At the HSE12s level, AgGaSe2O8 (C2/m) (+1.2% uniaxial strain along [001]) shows a calculated Eg^dir of 3.857 eV.

At the BEEF-vdW level, Sn4AgAuPd4 (Pm) shows a calculated VBM–CBM gap of 0.0 eV.

According to PET-OMat-S (machine-learned potential), Co3Ba2Sb2O2 (I4/mmm) (remark: doubtful: it relaxed to a cell whose proportions differ from the given one's by over 8%) has a lowest zone-center optical phonon frequency (negative if imaginary) of 68.17 cm-1.

At the evGW0@r2SCAN level, MoSr3O6 (C2/m) (-2.25% axial strain in the [010] direction) shows a calculated VBM–CBM gap of 4.2 eV.

At the MACE-MPA-0 (machine-learned potential) level, Cr8Ta (I4/mmm) shows a G_VRH of 108.2 GPa, a modulus of elasticity (Hill average) of 280.0 GPa, a single-crystal elastic constant C11 of 428.1 GPa, a single-crystal elastic constant C12 of 128.7 GPa, a single-crystal elastic constant C13 of 121.4 GPa and a single-crystal elastic constant C33 of 438.4 GPa.

At the GFN1-xTB (tight binding) level, ordered InP0.5As0.5 (R-3m) shows a lowest zone-center optical phonon frequency (negative if imaginary) of 23.93 cm-1.

At the DFT-r2SCAN level, GaCuPd2 (P4/mmm) (-1.6% equibiaxial strain in (001)) shows an εzz (z normal to the (001) plane) of 2.240 %.

According to r2SCAN0, Al2GaTl2N5 (I-4m2) has a calculated Eg^dir of 1.534 eV.

According to DFT-r2SCAN, GeSi7C2 (Cm) has a mass density of 3.027 g cm⁻³, an average nearest-neighbor distance of 2.098 Å, an a of 11.74 Å, a lattice parameter b of 3.560 Å, a lattice parameter c of 8.789 Å and a lattice angle β of the conventional cell of 118.8 °.

At the optB88-vdW level, Al2GeS (I-42d) (at a pressure of 4 GPa) shows an electron effective mass m* of 0.31 m_e.

According to DFT-PBEsol, CoPt2Ni5 (I4/mmm) (+0.75% uniaxial strain along [001]) has a magnetic moment per atom of 0.7 μB/atom.

According to DFT-PBEsol, NiNb2 (Fmmm) (Fmmm configuration) has a volume of 15 A^3/atom.

At the OFR2 level, CIN (P4/nmm) (lattice parameters set to CBrN values) shows a calculated Eg^dir of 4.531 eV.

At the DFT (LDA) level, 4H-Ag (-1% axial strain in the [0001] direction) shows a density of states within about 0.2 eV of the Fermi energy of 0.278 states/eV per atom and an average Fermi velocity of 13.53 10⁵ m/s.

At the non-SCC DFTB+LJ (tight binding) level, monoclinic benzene (C6H6) (at a pressure of 3 GPa) (remark: doubtful) shows a directionally averaged hole effective mass (harmonic mean) of 7.044 m_e.

At the mBEEF level, Nb3Hf3Ge2Si (P-62m) shows an enthalpy of formation of -0.5 eV per atom.

At the PET-OMat-S (machine-learned potential) level, Y2SrS3 (P-3m1) (P-3m1 (form 2) before relaxation) shows an enthalpy of formation of -2.1 eV per atom.

According to GW (G0W0 from r2SCAN), AgK2Cs3Sb2 (R-3m) (-2.4% equibiaxial strain in (10-10)) has a calculated VBM–CBM gap of 2.1 eV.

According to PET-OMat-S (machine-learned potential), Cu2CoMnTe4 (P-42m) has a bulk modulus of 20 GPa.

According to DFT-r2SCAN, TiMgO3 (P4mm) has a volume of 12 A^3/atom. In the lab, TiMgO3 (R-3) shows a volume of 10.25 Å³/atom (diffraction).

At the mBJ level, brannerite-type V2ZnO6 shows a directionally averaged hole effective mass (harmonic mean) of 1.506 m_e.

At the DFT-PBEsol level, Mg2C3 (Pnnm) (at a pressure of 3 GPa) (remark: doubtful) shows a directionally averaged hole effective mass (harmonic mean) of 1.257 m_e.

According to PET-OMat-S (machine-learned potential), In3AlRh2Cu2Fe4Hf4 (Fmm2) (remark: not the ground state) has an enthalpy of formation of -0.3 eV per atom.

At the r2SCAN-L level, Al3NiLa3Ge2 (P-62m) shows a density of states within about 0.2 eV of the Fermi energy of 0.565 states/eV per atom.